Computed values

| Formula | Space group | System | Theory | Remark | Result | measured |
|---|---|---|---|---|---|---|
| orthorhombic TaW2Mo | No. 71 | - | PBEsol | - | electronic density of states near the Fermi level (within about 0.2 eV) 0.392 states/eV per atom; Fermi velocity averaged over the Fermi surface 7.879 10⁵ m/s; Hill shear modulus 128.8 GPa; Hill-averaged Young's modulus 335.9 GPa; ν (Hill average) 0.303; aggregate compressional wave velocity VP 5.224 km/s | - |
| Cs3ZnF6 | P-1 | - | PBEsol | - | electronic density of states near the Fermi level (within about 0.2 eV) 0.704 states/eV per atom | - |
| tetragonal CaY2Cu | No. 123 | - | LDA | - | electronic density of states near the Fermi level (within about 0.2 eV) 1.339 states/eV per atom; Fermi velocity averaged over the Fermi surface 2.152 10⁵ m/s | - |
| Nb3Ga2 | P4/mbm | - | HSE06 | - | electronic density of states near the Fermi level (within about 0.2 eV) 0.316 states/eV per atom | - |
| tetragonal Zr4NiSn | No. 97 | - | r²SCAN+rVV10 | - | electronic density of states near the Fermi level (within about 0.2 eV) 1.128 states/eV per atom | - |
| hexagonal LaNi3Cu2 | No. 191 | under biaxial strain of +2.4% in the (0001) plane, other dimensions fixed | MS-B86bl | - | electronic density of states near the Fermi level (within about 0.2 eV) 0.626 states/eV per atom | - |
| tetragonal Co3Cu | No. 123 | - | HSE06 | doubtful: the run may have ended in a false, metastable or unconverged electronic or spin state | electronic density of states near the Fermi level (within about 0.2 eV) 0.357 states/eV per atom; spin polarisation in the vicinity of the Fermi level -34.46 %; maximum local spin moment 2.055 μ_B | - |
| trigonal VTe2 (vanadium(IV) telluride) | No. 164 | shear strain of +2.4% between the [1-100] and [0001] directions | mBEEF | doubtful: the cells may be in different spin or electronic states, so their differences needn't come from the stated change | electronic density of states near the Fermi level (within about 0.2 eV) 0.626 states/eV per atom; Fermi velocity averaged over the Fermi surface 2.972 10⁵ m/s; spin polarisation in the vicinity of the Fermi level 65.27 %; maximum local spin moment 1.802 μ_B | - |
| Cu2HgSnSe2Te2 | Fmm2 | -1% uniaxial strain along [010] | v2-sregTM | - | electronic density of states near the Fermi level (within about 0.2 eV) 0.084 states/eV per atom | - |
| Ti3Al | Pmmn | - | r2SCAN | - | electronic density of states near the Fermi level (within about 0.2 eV) 0.815 states/eV per atom; Hill shear modulus 72.41 GPa; Hill-averaged Young's modulus 181.6 GPa; ΔE relative to P63/mmc 12.28 meV/atom; ν (Hill average) 0.254; aggregate compressional wave velocity VP 7.181 km/s | Ti3Al (P63/mmc): shear modulus 59 GPa, Young's modulus 145 GPa (polycrystal, 298 K, stoichiometric binary), Poisson's ratio 0.31 (polycrystal, 298 K) |
| hexagonal AuInBi | No. 186 | - | r²SCAN+rVV10 | - | electronic density of states near the Fermi level (within about 0.2 eV) 0.462 states/eV per atom | - |
| orthorhombic HfCoZn | No. 63 | uniaxially strained by +1.5% along [100] | PBEsol | - | electronic density of states near the Fermi level (within about 0.2 eV) 0.541 states/eV per atom; E(ε) − E(0) 1.636 meV/atom; tension-positive uniaxial stress 2.443 GPa | - |
| La4Ga4SeS | C2/m | - | HSE06 | - | electronic density of states near the Fermi level (within about 0.2 eV) 0.276 states/eV per atom | - |
| Mn2CoGe | F-43m | - | rSCAN | doubtful: the run may have ended in a false, metastable or unconverged electronic or spin state | electronic density of states near the Fermi level (within about 0.2 eV) 0.485 states/eV per atom; Fermi velocity averaged over the Fermi surface 4.028 10⁵ m/s; spin polarisation in the vicinity of the Fermi level -23.47 %; maximum local spin moment 3.776 μ_B | - |
| tetragonal LaPdGeO | No. 129 | - | PBEsol | - | electronic density of states near the Fermi level (within about 0.2 eV) 0.306 states/eV per atom | - |
| C15 LaRu2 | - | - | PBEsol | - | electronic density of states near the Fermi level (within about 0.2 eV) 1.495 states/eV per atom | - |
| tetragonal ZrNbAs | No. 139 | biaxial ε∥ = +1.6%, (001) plane | HISS | - | electronic density of states near the Fermi level (within about 0.2 eV) 0.437 states/eV per atom; E(ε) − E(0) 10.14 meV/atom; mean biaxial stress (tension positive) 5.239 GPa | - |
| tetragonal PtCu | No. 129 | - | PBEsol | - | electronic density of states near the Fermi level (within about 0.2 eV) 0.824 states/eV per atom; Fermi velocity averaged over the Fermi surface 4.242 10⁵ m/s; isotropically averaged Drude plasma energy 6.653 eV; ωp (basal plane) 7.286 eV; Drude plasma energy ħω_p along the c axis 5.158 eV; ρ × λ (directional average) 7.289 10⁻¹⁶ Ω m² | - |
| tetragonal HfZr2Cu | No. 123 | under biaxial strain of +1.6% in the (001) plane, other dimensions fixed | HSE06 | - | electronic density of states near the Fermi level (within about 0.2 eV) 0.626 states/eV per atom; Fermi velocity averaged over the Fermi surface 3.059 10⁵ m/s; E(ε) − E(0) 7.601 meV/atom; mean biaxial stress (tension positive) 3.534 GPa | - |
| Pt3Cu2 | P-3m1 | - | PBEsol | - | electronic density of states near the Fermi level (within about 0.2 eV) 0.810 states/eV per atom; Hill shear modulus 77.64 GPa; Hill-averaged Young's modulus 210.3 GPa; C11 421.4 GPa; C12 183.4 GPa; C13 154.0 GPa | - |
| InGa2BAs4 | R3m | - | LDA | - | electronic density of states near the Fermi level (within about 0.2 eV) 0.034 states/eV per atom | - |
| tetragonal LaAg4Ga2 | No. 139 | - | WC | - | electronic density of states near the Fermi level (within about 0.2 eV) 0.403 states/eV per atom | - |
| tetragonal Ag2CoSnS4 | No. 121 | - | AM05 | not the ground state | electronic density of states near the Fermi level (within about 0.2 eV) 0.428 states/eV per atom; spin polarisation in the vicinity of the Fermi level -94.68 %; maximum local spin moment 2.138 μ_B | - |
| rhombohedral PtNi | No. 166 | biaxial ε∥ = -0.5%, (11-20) plane | PBEsol | - | electronic density of states near the Fermi level (within about 0.2 eV) 1.471 states/eV per atom; Fermi velocity averaged over the Fermi surface 3.339 10⁵ m/s; spin polarisation in the vicinity of the Fermi level -62.10 %; maximum local spin moment 0.761 μ_B; E(ε) − E(0) 0.861 meV/atom; mean biaxial stress (tension positive) -2.171 GPa | unstrained Ni0.5Pt0.5 (alloy, Fm-3m): ordered moment 0.28 μB (for Ni, magnetic diffuse neutron scattering) |